At the HSE06 level, alpha-alane (AlH₃) shows a calculated band gap of 3.46 eV. Measurements on it find an optical gap of 3.72 eV (powder, UV-vis diffuse reflectance absorption edge). At the HSE06 level, CuGaSi2As4 in Pc shows a calculated band gap of 1.20 eV. According to HSE06, scheelite-type CaMoO₄ in I4₁/a, No. 88 has a calculated band gap of 5.07 eV. In the lab, it shows a band gap of 4.5 eV (tetragonal scheelite, single crystal, optical absorption). At the HSE06 level, LaBi₅O₉ in Cm, No. 8 shows a calculated band gap of 2.13 eV.